Simulation summary

Formula, Space group, experiment, Method, Volume [Å³ per atom]
CeCdF6, "P2_1/m, No. 11", -, r2SCAN+U, 12.7
Tl3NiCl5, "I4/mcm, No. 140", -, PBE, 30.0
LiPbF3, "R3c, No. 161", -, r²SCAN, 12.3
BaCo2(PO4)2, "P-3, No. 147", volume = 15.01 Å³/atom (diffraction), r2SCAN+U, 15.4
K3Bi3O8, Pm, -, r2SCAN+D3, 16.4
cesium arsenide, "I4/mcm, No. 140", "Cs3As (P63cm): volume = 46.77 Å³/atom (293 K, diffraction)", r2SCAN+rVV10, 44.2
copper iron sulfide, "Cm, No. 8", CuFeS2 (I-42d): volume = 18.22 Å³/atom (diffraction), r²SCAN, 18.1
Sc2MgAl, Fm-3m, -, r²SCAN, 20.7
LuBi2U3Te3, "P6_3/mcm, No. 193", -, r2SCAN+rVV10, 28.6
KTlSe2, I4/mcm, -, HSE06, 30.0
Li5V2Mo3O10, "P-1, No. 2", -, r2SCAN+U+rVV10, 9.6
CaFeF5, C2/c, CaFeF5 (P21/c): volume = 14.11 Å³/atom (diffraction), PBE, 15.0